DFT results

| Compound | Space group | Case | Theory | Remark | Result | observed |
|---|---|---|---|---|---|---|
| Co₂Ni₂Pd | R3̄m | fixed Co₂Ni₂Cu cell | GGA-PBEsol | - | net magnetic moment μ 0.98 μB/atom | - |
| 2H delafossite copper gallium oxide | - | biaxially strained by +3% in the (0001) plane | WC | - | cell volume per atom 11.5 Å³ per atom | unstrained CuGaO2 (R-3m): volume = 11.32 Å³/atom (diffraction) |
| BaCaTi₂O₆ | Cm | - | r²SCAN | - | ⟨d_NN⟩ (Ca site, 12-fold coordination) 2.751 Å | - |
| gamma-TiAl | P4/mmm | - | GGA-PBE | - | bulk modulus 114 GPa | TiAl (γ, P4/mmm): bulk modulus = 110 GPa (298 K) |
| W2Mo2S7Se | P3m1 | - | PBE+D3(BJ) | - | cell volume per atom 17.6 Å³ per atom | - |
| zincblende Si₀.₅Ge₀.₅ | F4̄3m | - | PET-OMAD-S (machine-learned potential) | - | shear sound speed (polycrystalline) 3.432 km/s; elastic-constant Debye temperature T_D 409.8 K | - |
| orthorhombic strontium zirconate | Pnma | - | GGA-PBE | - | enthalpy of formation -3.32 eV atom⁻¹ | formation enthalpy = -1767.3 kJ/mol (298 K) |
| Sn₅SbAs₆ | Cm | biaxially strained by -1% in the (100) plane | PET-OMAD-S (machine-learned potential) | - | cell volume per atom 24.3 Å³ per atom | - |
| BaTi2O5 | C2/m | -1.5% biaxial strain in the (001) plane | SevenNet-0 (machine-learned potential) | - | cell volume per atom 13.0 Å³ per atom | unstrained BaTi2O5 (C2/m): volume = 12.68 Å³/atom (diffraction) |
| LiCuIn₂S₄ | I4̄ | - | GGA-PBE | - | elastic constant C13 41.21 GPa; elastic constant C33 69.29 GPa; elastic constant C44 29.85 GPa; Poisson's ratio from the Hill-averaged bulk and shear moduli 0.313; isotropic aggregate V_P 4.421 km/s; shear sound speed (polycrystalline) 2.308 km/s | - |
| Bi₅SbSe₉ | - | freestanding sheet | LAK | doubtful | electron affinity χ 4.60 eV | - |
| zincblende boron antimonide | - | - | GGA-PBE | without LO-TO splitting | highest Γ-point phonon frequency 582 cm^-1 | - |
| Na₂Zn₂SiSe | P4mm | - | GGA-PBEsol | - | bulk modulus 39 GPa | - |
| In₃AlSb₂As₂ | C2 | biaxially strained by +0.8% in the (100) plane | r²SCAN | - | calculated smallest valence-to-conduction band gap at the same k-point 0.421 eV | - |
| RbAgI₂ | P3̄m1 | external pressure of 1 GPa | HSE | - | calculated E_gap 3.45 eV | - |
| TaN | P-62m | -1.5% biaxial strain in the (10-10) plane | r²SCAN | - | length of lattice vector c 2.869 Å; calculated density 14.46 g cm⁻³; mean NN distance 2.072 Å; d_min(Ta–first shell) 2.029 Å; maximum first-shell Ta–neighbour separation r_max 2.157 Å; lattice strain Δd/d_0 of the (101̄0) planes 1.072 % | unstrained TaN (ε, hexagonal, P-62m): a = 5.191, c = 2.906 Å, density = 14.3 g/cm³ |
| Na₃Cl₂F | I4/mmm | - | GGA-PBEsol | - | enthalpy of formation -2.06 eV atom⁻¹ | - |
| CsBiO₃ | Pm3̄m | - | PW91 | - | softest optical mode frequency at q = 0 (negative if unstable) 90.56 cm^-1 | - |
| MAX-phase niobium gallium carbide | - | - | PET-OMat-S (machine-learned potential) | - | cell volume per atom 14.8 Å³ per atom | - |
| PbSnO₂ | Cmc2₁ | external pressure of 1.5 GPa | LDA | doubtful: the k-points may have missed a band edge, or a crossing of bands | electron effective mass 0.26 m_0 | - |
| γ′-Fe4C | Pm-3m | -1.5% uniaxial strain along [111] | RPBE | - | near-Fermi-level density of states (DOS, window half-width ≈ 0.2 eV) 1.061 states/eV per atom; degree of spin polarisation around E_F -68.77 %; maximum local spin moment 3.056 μB | - |
| FePtGe₂ | P2₁ | biaxially strained by -1.2% in the (001) plane | WC | - | net magnetic moment μ 0.00 μB/atom | - |
| Ag5Cl3Br2 | Immm | - | GGA-PBEsol | - | enthalpy of formation -0.40 eV atom⁻¹ | - |
| MgCdTe2 | P-4m2 | -1.2% uniaxial strain along [001] | PBE0@PBE | - | calculated E_gap 2.93 eV | - |